DFT results

formula, space group, system, theory, result, expt.
BiCa2O6Ta, "Pmm2, No. 25", -, DFT-PBEsol, density 5.764 g cm⁻³; mean NN distance 2.048 Å; lattice parameter along the a axis 3.873 Å; b-axis lattice constant 7.779 Å; lattice parameter c 5.413 Å; average Ca-site bond length (8 nearest neighbors) 2.696 Å, -
BiH6InMg, "P3m1, No. 156", -, DFT-r2SCAN, density 4.306 g cm⁻³; mean NN distance 1.871 Å; lattice parameter along the a axis 5.751 Å; lattice parameter c 4.768 Å; average In-site bond length (12 nearest neighbors) 2.844 Å, -
MnO6TiZn2, "P4/mmm, No. 123", -, DFT-PBE, density 5.056 g cm⁻³; mean NN distance 2.004 Å; lattice parameter along the a axis 3.785 Å; lattice parameter c 7.553 Å; average Zn-site bond length (12 nearest neighbors) 2.677 Å, -
CoSi, P63/mmc, -, DFT-PBEsol, density 6.007 g cm⁻³; mean NN distance 2.296 Å; lattice parameter along the a axis 3.342 Å; lattice parameter c 4.973 Å; minimum Co–neighbor distance d_min 2.296 Å, CoSi (P213): density 6.58 g/cm³
TiAs, Fm-3m, -, DFT-PBE, density 5.832 g cm⁻³; mean NN distance 2.595 Å; lattice parameter along the a axis 5.191 Å; minimum Ti–neighbor distance d_min 2.595 Å, -
calcite-type aluminum orthoborate, -, -, DFT-PBEsol, density 3.587 g cm⁻³; mean NN distance 1.492 Å; lattice parameter along the a axis 4.477 Å; lattice parameter c 13.72 Å; average Al-site bond length (6 nearest neighbors) 1.926 Å, "a = 4.464, c = 13.745 Å (diffraction)"
baddeleyite-type hafnia, -, -, DFT-r2SCAN, density 10.24 g cm⁻³; mean NN distance 2.066 Å; lattice parameter along the a axis 5.093 Å; b-axis lattice constant 5.159 Å; lattice parameter c 5.270 Å; conventional unit-cell parameter β 99.49 °, "density 10.108 g/cm³ (monoclinic, baddeleyite type, 298 K, X-ray density), a = 5.117, b = 5.175, c = 5.291 Å (on the paper's own axes)"
SeTe7W4, "P3m1, No. 156", -, rev-vdW-DF2, density 9.522 g cm⁻³; mean NN distance 2.707 Å; lattice parameter along the a axis 3.506 Å; average W-site bond length (6 nearest neighbors) 2.714 Å, -
V2TaNbO8, Imm2, spins alternating (001) planes, DFT-PBEsol, density 6.439 g cm⁻³; mean NN distance 1.947 Å, -
As3BGaIn, "P63mc, No. 186", -, PBE+D3(BJ), density 6.262 g cm⁻³; mean NN distance 2.381 Å; lattice parameter along the a axis 3.485 Å; lattice parameter c 21.18 Å; average In-site bond length (first coordination sphere) 2.292 Å, -
GaN4Sc3, "Imma, No. 74", -, DFT-PBE, density 4.838 g cm⁻³; mean NN distance 2.178 Å; lattice parameter along the a axis 4.488 Å; b-axis lattice constant 4.508 Å; lattice parameter c 17.68 Å, -
HfVGe2, R-3m, -, DFT-PBE, density 8.677 g cm⁻³; mean NN distance 2.577 Å; lattice parameter along the a axis 3.714 Å; lattice parameter c 18.01 Å; average V-site bond length (6 nearest neighbors) 2.534 Å, -